Simulation summary

At the DD-RSH-CAM+SOC level, InGa4P3As2 (R3m) (at 1.5 GPa) shows a computed smallest direct gap of 1.649 eV.

At the HSE06 hybrid DFT level, MgZn2O3 (I4/mmm) (at 4.5 GPa) shows a computed smallest direct gap of 4.643 eV. Experiment gives MgZn2O3 (alloy, P63mc) a band gap of 3.99 eV (film, optical transmission).

According to r2SCAN meta-GGA, NaKS (P4/nmm) has a computed smallest direct gap of 2.517 eV.

According to HSE06+D3, BSeF (Amm2) (on the lattice of BSF) has a computed smallest direct gap of 3.339 eV.

At the SCAN level, B4AlP3As2 (R3m) shows a computed smallest direct gap of 1.810 eV.

According to r2SCAN meta-GGA, SiGe (P2_1) (-3% uniaxial strain along [100], other dimensions held) has a computed smallest direct gap of 1.074 eV.

According to HSE06 hybrid DFT, TaNSe (C2/m) has a computed smallest direct gap of 1.525 eV.

At the DFT (PBEsol) level, Ba2PbSnO6 (C2/m) shows a computed smallest direct gap of 0.596 eV.

According to DFT-LDA, BiTlSe3 (R3m) (on the lattice of BiInSe3) (remark: doubtful: the gap is so narrow that the bands may be crossed or inverted) has a computed smallest direct gap of 0.723 eV.

According to DFT (PBEsol), Sr2SeTe (P4/mmm) has a computed smallest direct gap of 1.697 eV.

At the HSE12s level, Ge5SiN8 (F-43m) (+1.5% biaxial strain in the (111) plane) shows a computed smallest direct gap of 3.191 eV.

According to LDA+U, AlVO4 (F-43m) has a computed smallest direct gap of 3.666 eV.

According to HSE06 hybrid DFT, GaAl3NAs3 (P3m1) has a computed smallest direct gap of 0.153 eV.

At the HSEsol+SOC level, monoclinic InNbO4 shows a computed smallest direct gap of 4.884 eV.

At the HISS+SOC level, Ba2NH (P-3m1) shows a computed smallest direct gap of 2.740 eV.

According to GW (G0W0@HSE06), BaGe2Br6 (C2/m) (on the lattice of PbGe2Br6) has a computed smallest direct gap of 4.038 eV.

According to RS-DDH+SOC, SrBi2O4 (C2/m) (-2% uniaxial strain along [001]) has a computed smallest direct gap of 4.134 eV.

At the DD-RSH-CAM level, NaScAg2Cl6 (R3) (+1.5% biaxial strain in the (0001) plane) shows a computed smallest direct gap of 6.312 eV.

At the B1WC level, CsKAsH (P3m1) shows a computed smallest direct gap of 2.040 eV.

According to DD-RSH-CAM+SOC, SrHgO2 (P6_3/mmc) has a computed smallest direct gap of 5.653 eV.

At the HSE06 hybrid DFT level, Na2GeN2 (I4/mmm) shows a computed smallest direct gap of 1.643 eV.

At the HSE06 hybrid DFT level, In4N2S2Se (C2/m) shows a computed smallest direct gap of 1.089 eV.

At the B1WC level, InBPSb (R3m) (-1% uniaxial strain along [0001]) shows a computed smallest direct gap of 1.386 eV.

According to HSE06 hybrid DFT, BaPbWO6 (P312) (at 4 GPa) has a computed smallest direct gap of 2.731 eV.